Calculated properties

NbHf₂TiO₈ (space group Cmm2), [001], [100] shear strain component = +1.5%; vdW-DF2; calculated energy gap 0.0 eV
Ta₂ScYO₈ (space group P2), (001) in-plane biaxial strain of +1%; PBEsol; a 5.011 Å; lattice parameter b 5.707 Å; c 5.137 Å; theoretical density 7.060 g cm⁻³; avg. NN distance r_NN 1.969 Å; minimum first-shell coordination distance d_min of Sc 2.104 Å
NbWCrN3 (space group P3m1); WC (remark: not the ground state; doubtful); calculated energy gap 0.0 eV
SrPbO3 (space group I4/mcm); LAK; E_f -2.0 eV per atom [experiment: SrPbO3 (Pnma): formation enthalpy -949.4 kJ/mol, or -1.968 eV/atom (powder, 298.15 K, isoperibol solution calorimetry in 6M HCl)]
ordered Ga₁.₅Al₀.₅O₃ (space group Cm), uniaxial [010] strain of -1.2%; PET-OMAD-S (machine-learned potential); elastic strain energy 1.341 meV per atom; uniaxial tensile stress (negative in compression) -3.503 GPa
Fe₃Hf₂Si (space group P6₃/mmc); PBE; average volume per atom 14 A^3/atom
LuKS₂ (space group R-3m), (10-10) in-plane biaxial strain of +1.5%; PBEsol; lowest ω_opt(Γ) (< 0 if imaginary) 92.73 cm-1; mean clamped-ion dielectric constant 5.088; mean long-wavelength refractive index 2.256
CoAuSe₂ (space group R3m); MACE-MPA-0 (machine-learned potential); average volume per atom 22 A^3/atom
ordered AlP₀.₅As₀.₅ (space group R3m); PBE; calculated smallest direct gap 2.105 eV
spinel Lu₂CdS₄, at the lattice parameters of MgLu₂S₄; HSE06@PBE; calculated smallest direct gap 2.091 eV [experiment: unstrained Lu2CdS4 (Fd-3m): band gap 2.5 eV (powder, 300 K, optical)]
Cu₂Ni₂Co (space group R3m), (0001) in-plane biaxial strain of -1.5%; MACE-MPA-0 (machine-learned potential); average volume per atom 11 A^3/atom
HfSiC₂ (space group P6₃mc); PBEsol; electron band mass 0.49 m0
Fe₂BiTiO₆ (space group R3); PBEsol; average DOS within approximately ±0.2 eV of the Fermi level 0.778 states/eV per atom; spin polarisation of the electronic states near the Fermi level 17.93 %; max. atomic spin moment m_s 3.540 μ_B
fcc Ca (space group Fm-3m); WC; average DOS within approximately ±0.2 eV of the Fermi level 1.249 states/eV per atom; average band velocity magnitude at E_F 3.510 10⁵ m/s
Al₇YN₈ (space group P4/mmm); PET-OMat-S (machine-learned potential); lowest ω_opt(Γ) (< 0 if imaginary) -246.8 cm-1
CdZn5S5Se (space group P3m1), +0.8% biaxial strain in the (10-10) plane; Stillinger-Weber (force field); elastic strain energy 1.125 meV per atom; mean in-plane normal stress in the tension-positive convention 1.040 GPa
SiSn (space group P63mc), +0.5% biaxial strain in the (0001) plane; CHGNet 0.3.0 (machine-learned potential) (remark: without LO-TO splitting); ω_max(Γ) 312 cm-1
ordered Si₀.₅Ge₀.₅O₂ (space group Cmmm); PBE (remark: doubtful); ν_VRH 0.228; longitudinal wave velocity of the polycrystalline aggregate 9.319 km s⁻¹
2H-Ge, (0001) in-plane biaxial strain of -0.75%; r2SCAN (remark: without LO-TO splitting); ω_max(Γ) 304 cm-1 [experiment: unstrained Ge (4-layer polytype, P63/mmc): highest zone-centre phonon 299 cm⁻¹ (powder, Raman)]
Ni₇Pd₂Fe₂Mn (space group P4mm); PBEsol; a 3.598 Å; c 10.65 Å; theoretical density 9.520 g cm⁻³; avg. NN distance r_NN 2.488 Å; minimum first-shell coordination distance d_min of Fe 2.438 Å; longest Fe bond length in the first coordination shell 2.576 Å
Sb2SeTe2, sheet, +1% uniaxial strain along a shortest lattice vector; HSE06@PBE; valence band maximum below the vacuum level 5.2 eV
CdMgCl4, sheet, +0.8% biaxial strain in its plane; PET-MAD-S 1.6+D3(BJ) (machine-learned potential); elastic strain energy 0.754 meV per atom; mean in-plane stress (σ_xx + σ_yy)/2 (negative in compression) 0.364 N/m
In₈Cu₅Au₃ (space group P-3m1); SevenNet-0 (machine-learned potential); average volume per atom 21 A^3/atom
Ge₂CO₆ (space group C2); PBEsol; a 7.690 Å; lattice parameter b 4.941 Å; c 5.277 Å; theoretical density 4.196 g cm⁻³; avg. NN distance r_NN 1.548 Å; conventional unit cell angle β 90.28 degrees